Computed values

formula & symmetry & case & theory & remark & result & lab value \\
\hline
ullmannite-type BiIrSe & - & cell parameters taken from IrBiS & GGA-PBEsol & - & theoretical smallest valence-to-conduction band gap at the same k-point 1.063 eV & - \\
cubic BiLiCs$_{2}$Cl$_{6}$ & Fm-3m, #225 & - & r2SCAN+SOC & - & theoretical smallest valence-to-conduction band gap at the same k-point 3.354 eV & - \\
orthorhombic boron thiophosphate (BPS$_{4}$) & I222, #23 & - & r2SCAN+D3(BJ) & - & theoretical smallest valence-to-conduction band gap at the same k-point 2.513 eV & BPS4 (alloy, Ibam): band gap = 3.3 eV (UV-vis-NIR spectroscopy) \\
monoclinic In$_{2}$ScGaN$_{4}$ & Cm, #8 & (100)-plane biaxial strain: +1% & DD-r2SCANH & - & theoretical smallest valence-to-conduction band gap at the same k-point 2.663 eV & - \\
stannite copper cadmium tin selenide & I-42m, #121 & (100)-plane biaxial strain: -2.4% & HSE & - & theoretical smallest valence-to-conduction band gap at the same k-point 0.680 eV; ΔE vs. the undeformed cell 5.894 meV per atom; mean in-plane stress (negative in compression) -1.576 GPa & unstrained Cu2CdSnSe4 (I-42m): band gap = 0.96 eV \\
monoclinic Li$_{5}$HBr$_{3}$F & Cm, #8 & - & RS-DDH & - & theoretical smallest valence-to-conduction band gap at the same k-point 6.904 eV & - \\
monoclinic Cu$_{2}$LuYTe$_{4}$ & P2/m, #10 & - & RS-DDH+SOC & - & theoretical smallest valence-to-conduction band gap at the same k-point 0.895 eV & - \\
dreyerite (bismuth vanadium tetraoxide) & - & (001)-plane biaxial strain: +0.75% & HISS & - & theoretical smallest valence-to-conduction band gap at the same k-point 4.464 eV; ΔE vs. the undeformed cell 0.984 meV per atom; mean in-plane stress (negative in compression) 1.465 GPa & - \\
In5GaSb6 & C222 & - & PBE0 & - & theoretical smallest valence-to-conduction band gap at the same k-point 0.800 eV & - \\
trigonal InSc$_{2}$N$_{3}$ & P-3m1, #164 & (0001)-plane biaxial strain: -1.2% & GW (G0W0@r2SCAN) & - & theoretical smallest valence-to-conduction band gap at the same k-point 3.268 eV & - \\
rhombohedral Al$_{2}$Ga$_{2}$ScN$_{5}$ & R3m, #160 & (0001)-plane biaxial strain: -0.5% & HSE12 & - & theoretical smallest valence-to-conduction band gap at the same k-point 4.270 eV; ΔE vs. the undeformed cell 0.794 meV per atom; mean in-plane stress (negative in compression) -2.229 GPa & - \\
rhombohedral ScTlF$_{6}$ & R-3, #148 & at 20 GPa & HSE & - & theoretical smallest valence-to-conduction band gap at the same k-point 6.494 eV & - \\
orthorhombic BAl$_{3}$P$_{3}$Sb & Amm2, #38 & - & HSE & - & theoretical smallest valence-to-conduction band gap at the same k-point 1.565 eV; harmonic mean of the directional hole effective masses 0.285 mₑ & - \\
tetragonal NaLaOSe & P4/nmm, #129 & cell parameters taken from LaAgOSe & HSE & - & theoretical smallest valence-to-conduction band gap at the same k-point 3.838 eV & - \\
CdSO4 & I-4 & - & HSE & - & theoretical smallest valence-to-conduction band gap at the same k-point 5.986 eV & - \\
trigonal HfBaAs$_{2}$O$_{8}$ & P-3, #147 & - & HSE & - & theoretical smallest valence-to-conduction band gap at the same k-point 6.100 eV & - \\
trigonal Cd$_{2}$BeTe$_{3}$ & P3m1, #156 & - & HSE & - & theoretical smallest valence-to-conduction band gap at the same k-point 1.950 eV & - \\
orthorhombic barium zirconium selenide (BaZrSe$_{3}$) & Cmmm, #65 & cell parameters taken from BaZrS$_{3}$ & r2SCAN+D3(BJ) & doubtful: the gap is so narrow that the bands may be crossed or inverted & theoretical smallest valence-to-conduction band gap at the same k-point 0.054 eV & - \\
rhombohedral PtBa$_{2}$Se & R-3m, #166 & - & DD-RSH-CAM & - & theoretical smallest valence-to-conduction band gap at the same k-point 2.260 eV & - \\
orthorhombic TiAg$_{2}$Cs$_{2}$S$_{4}$ & C222, #21 & - & HSE & - & theoretical smallest valence-to-conduction band gap at the same k-point 3.118 eV; harmonic mean of the directional hole effective masses 0.809 mₑ; G$_{H}$ 11.40 GPa; Young's modulus (Voigt–Reuss–Hill average) 29.26 GPa; ν (Hill average) 0.283; longitudinal sound speed in the polycrystalline material 2.996 km s⁻¹ & - \\
BaC4CaN4S4 & C2, monoclinic & - & DSH & - & theoretical smallest valence-to-conduction band gap at the same k-point 6.237 eV & - \\
2H-CuScO$_{2}$ & P6$_{3}$/mmc, #194 & uniaxially strained by -3% along [1-100] & r²SCAN & - & theoretical smallest valence-to-conduction band gap at the same k-point 2.535 eV & unstrained CuScO2 (3-layer polytype, R-3m): optical gap = 3.88 eV (powder, UV-vis absorption spectra) \\
tetragonal GaBa$_{2}$O$_{3}$Cl & P4/nmm, #129 & cell parameters taken from Ba$_{2}$ScO$_{3}$Cl & r2SCAN+rVV10 & - & theoretical smallest valence-to-conduction band gap at the same k-point 2.340 eV & - \\
trigonal Rb$_{6}$Te$_{2}$SeS & P3, #143 & - & DD-PBE0 & - & theoretical smallest valence-to-conduction band gap at the same k-point 3.651 eV & - \\
monoclinic SnK$_{2}$Br$_{4}$ & C2/m, #12 & - & optPBE-vdW & doubtful: it relaxed to a cell whose proportions differ from the given one's by over 8% & theoretical smallest valence-to-conduction band gap at the same k-point 2.534 eV & - \\
LiZnP & P63mc & - & B3LYP & - & theoretical smallest valence-to-conduction band gap at the same k-point 2.470 eV & - \\
triclinic ZnSbSe$_{2}$S & P-1, #2 & - & r2SCAN+D4 & - & theoretical smallest valence-to-conduction band gap at the same k-point 0.766 eV & - \\
delafossite copper aluminum dioxide & R-3m, #166 & (10-10)-plane biaxial strain: +3% & HISS & - & theoretical smallest valence-to-conduction band gap at the same k-point 4.665 eV & - \\
chalcopyrite CuBSe$_{2}$ & I-42d, #122 & - & SOGGA11 & - & theoretical smallest valence-to-conduction band gap at the same k-point 1.014 eV & - \\
orthorhombic gallium orthotantalate (GaTaO$_{4}$) & Cmmm, #65 & - & mBJ & - & theoretical smallest valence-to-conduction band gap at the same k-point 3.567 eV & - \\
rhombohedral LaNa$_{2}$CsI$_{6}$ & R3, #146 & - & DD-RSH-CAM & - & theoretical smallest valence-to-conduction band gap at the same k-point 5.788 eV & - \\
orthorhombic AuAgY$_{2}$Ba$_{2}$Se$_{2}$Te$_{4}$ & Amm2, #38 & - & HSE & - & theoretical smallest valence-to-conduction band gap at the same k-point 1.912 eV; harmonic mean of the directional hole effective masses 0.321 mₑ & - \\